Computed values

LuZn15Ge16P32 (I-4) by r2SCAN meta-GGA → formation energy -0.28 eV per atom
intermetallic Ti$_{3}$Ag$_{2}$ (#139) by r2SCAN meta-GGA → net magnetic moment 0.00 μB per atom
Hf6N5 (C2/m), interstitial He by r2SCAN meta-GGA → binding energy of one added He atom -3.45 eV, volume that one added He atom takes up 4.4 Å³, change of the cell's net moment with one He atom added 0.00 μB
strontium hafnium oxide SrHfO$_{3}$ (#62) by r2SCAN meta-GGA → calculated band gap 4.78 eV [experiment: SrHfO3 (Pnma): band gap = 6.1 eV (film, spectroscopic ellipsometry)]
Co2FeO4 (Imma), interstitial O by r2SCAN+U → binding energy of one added O atom -1.38 eV, volume that one added O atom takes up 8.4 Å³, change of the cell's net moment with one O atom added 0.00 μB, size of the change of volume on adding one O atom 8.36 Å³
Tl$_{2}$Cu$_{2}$GeTe$_{4}$ (#42) by HSE06 hybrid DFT → calculated band gap 0.64 eV
Au$_{3}$Te$_{6}$Se$_{4}$ (#2), neutral Se vacancy, Se-rich by r2SCAN+rVV10 → formation energy 1.06 eV
niobium oxide Nb$_{2}$O$_{3}$ (#15), interstitial P atom by r2SCAN meta-GGA → volume that one added P atom takes up 16.6 Å³, change of the cell's net moment with one P atom added 0.00 μB
Co2Ni3 (I4/mmm) by r2SCAN meta-GGA → shear modulus 95 GPa, Young's modulus 251 GPa [experiment: Co0.4Ni0.6 (alloy, Fm-3m): Young's modulus = 199.07 GPa (film, electrodeposited)]
Pd5InSe (P4/mmm) by r2SCAN meta-GGA → shear modulus 41 GPa, Young's modulus 111 GPa
SrCaLaBiO$_{6}$ (#7) by r2SCAN meta-GGA → formation energy -2.65 eV per atom
Hf$_{6}$C$_{2}$N$_{3}$ (#162), dilute-limit Ni incorporation by r2SCAN meta-GGA → heat of solution of Ni on N's site 0.99 eV, heat of solution of Ni on N's site at saturation 2.18 eV, change of volume by one atom of Ni on N's site 11.1 Å³
Sb$_{2}$Te$_{2}$S (#166) by r2SCAN+rVV10 → calculated least direct gap 0.28 eV, calculated band gap with spin-orbit coupling 0.00 eV
Ba8La15WO32 (R-3m) by HSE06 hybrid DFT (remark: the magnetic order is undecided) → largest atomic moment 1.48 μB, magnetisation 0.03 T
intermetallic MnCo$_{2}$Ni$_{8}$ (#12), neutral Ni vacancy by r2SCAN meta-GGA → change of the net moment by a vacancy -0.51 μB
intermetallic V$_{4}$Ru$_{5}$Zn (10$\bar{1}$7) (#166) by r2SCAN meta-GGA → work function 4.32 eV
barium niobium oxide BaNb$_{2}$O$_{6}$ (#51) by r2SCAN+rVV10 → density 5.53 g/cm³, energy above competing phases 38 meV/atom, cohesive energy 6.78 eV/atom [experiment: BaNb2O6 (orthorhombic): density = 5.44 g/cm³ (298 K)]
AgCu$_{2}$SbS$_{4}$ (#121) by r2SCAN meta-GGA → shear modulus 22 GPa, Young's modulus 59 GPa
AgC$_{6}$N$_{5}$H$_{4}$ (#2) by r2SCAN+rVV10 → volume 10.3 Å³ per atom [experiment: volume = 11.02 Å³/atom (298 K, diffraction)]
(112) tetragonal Ta4ZnB surface (P4/mcc, no. 124) by DFT (PBEsol) → surface energy 3.04 J/m²
BaCu9Sn4 (I4/mcm), (001) surface by r2SCAN meta-GGA → adsorption energy of whole CO2 in r2SCAN -0.30 eV
intermetallic Cu$_{5}$Al$_{6}$ (123) (#71) by r2SCAN meta-GGA (remark: on (123), nearest to Al) → barrier to splitting gaseous N2 in r2SCAN 1.18 eV, transition-state energy for splitting N2 in r2SCAN 1.180 eV, energy of N2's fragments side by side in r2SCAN -0.65 eV
YSiTe$_{3}$ (#11) by r2SCAN+rVV10 → shear modulus 9 GPa, Young's modulus 24 GPa
SnWO4 (Pnna) by r2SCAN+rVV10 → electrons' distance to the next band at their edge 0.05 eV, holes' least distance to the next band, among the states near their edge 0.00 eV, hole mass in the lightest direction 1.64 mₑ, hole mass in the heaviest direction 3.53 mₑ, distance from the holes' edge to the other spin's 0.00 eV, holes' distance to the next band at their edge 0.23 eV